Simulation summary

Task: estimate the PET-MAD-S 1.6 (machine-learned potential) result for cesium thallium niobium selenide (CsTl$_{2}$NbSe$_{4}$) [No. 121].
Answer: single-crystal elastic constant C44 2.13 GPa, Voigt-Reuss-Hill Poisson ratio ν$_{VRH}$ 0.368, longitudinal wave speed c$_{L}$ in a polycrystal 2.134 km s⁻¹, isotropic aggregate V$_{S}$ 0.976 km s⁻¹ and Debye temperature derived from elastic moduli 100.6 K

Q: What does r²SCAN give for hexagonal WC [No. 187] (+2.4% uniaxial strain along [0001])?
A: The ⟨ε$_{⊥}$⟩ is -0.401 %.

Q: What does r²SCAN give for Ag$_{2}$Hf$_{2}$NbPO$_{10}$ [No. 5]?
A: The E$_{form}$ is -2.6 eV atom⁻¹.

Q: What does r²SCAN give for hafnium zirconium carbide (Hf$_{2}$Zr$_{2}$C) [No. 164]?
A: The near-Fermi-level density of states (DOS, window half-width ≈ 0.2 eV) is 0.628 states/eV per atom, the intraband plasma frequency ω$_{p}$ (isotropic average) is 3.196 eV, the ħω_p,ab is 3.614 eV, the intraband plasma frequency ω$_{p}$ (E ∥ c) is 2.126 eV, the direction-averaged ρλ is 18.25 10⁻¹⁶ Ω m² and the ab-plane ρ × λ is 15.14 10⁻¹⁶ Ω m².

Q: What does r²SCAN give for wurtzite ZnO [P63mc] (+1.6% biaxial strain in the (10-10) plane, other dimensions held)?
A: The mean nearest-neighbour (NN) spacing is 1.994 Å, the smallest first-neighbour distance of oxygen is 1.994 Å and the distance from O to its farthest first-shell neighbor is 2.001 Å.

Q: What does GGA-PBEsol give for Si$_{5}$C$_{3}$Ge$_{2}$ [No. 119] (-0.8% biaxial strain in the (001) plane)?
A: The near-Fermi-level density of states (DOS, window half-width ≈ 0.2 eV) is 0.185 states/eV per atom and the average in-plane stress (tensile positive) is -1.536 GPa.

Q: What does LDA give for Mg2Cd [C2/c] (on the lattice of Mg2Rh)?
A: The near-Fermi-level density of states (DOS, window half-width ≈ 0.2 eV) is 0.295 states/eV per atom.

Q: What does GGA-PBEsol give for magnesium copper phosphide (MgCuP) [No. 129] (remark: without LO-TO splitting)?
A: The highest phonon wavenumber at q = 0 (without LO–TO splitting) is 344 cm^-1.

Task: estimate the r²SCAN+SOC result for PdIrGeSi [Cmmm] (remark: doubtful: it includes the strain energy of another functional's geometry).
Answer: E$_{form}$ -0.2 eV atom⁻¹

Q: What does PET-OMAD-S (machine-learned potential) give for yttrium indium aluminum nitride (YIn$_{2}$AlN$_{4}$) [No. 25]?
A: The E$_{form}$ is -0.7 eV atom⁻¹.

Task: estimate the GGA-PBEsol result for CdO [P63mc].
Answer: wavenumber of the lowest-lying optical phonon at the Brillouin zone centre (negative if imaginary) 35.51 cm^-1

Task: estimate the LDA result for Ti3Pt [Pm-3n].
Answer: average volume per atom 15 Å^3/atom
When it is measured, the volume is 15.91 Å³/atom (diffraction).

Task: estimate the HSE06 result for ScLiS2 [R-3m].
Answer: calculated direct band gap 3.691 eV

Task: estimate the HISS result for Ga4AlAs3Sb2 [R3m] (-2.4% biaxial strain in the (10-10) plane).
Answer: calculated direct band gap 0.695 eV, ΔE vs. the undeformed cell 14.25 meV per atom and average in-plane stress (tensile positive) -3.936 GPa

Task: estimate the PET-MAD-S 1.6 (machine-learned potential) result for the Hf-V-Al compound HfVAl$_{2}$ [No. 139].
Answer: wavenumber of the lowest-lying optical phonon at the Brillouin zone centre (negative if imaginary) 99.58 cm^-1

Q: What does PET-OMat-S (machine-learned potential) give for GaAl$_{2}$BN$_{4}$ [No. 160]?
A: The average volume per atom is 10 Å^3/atom.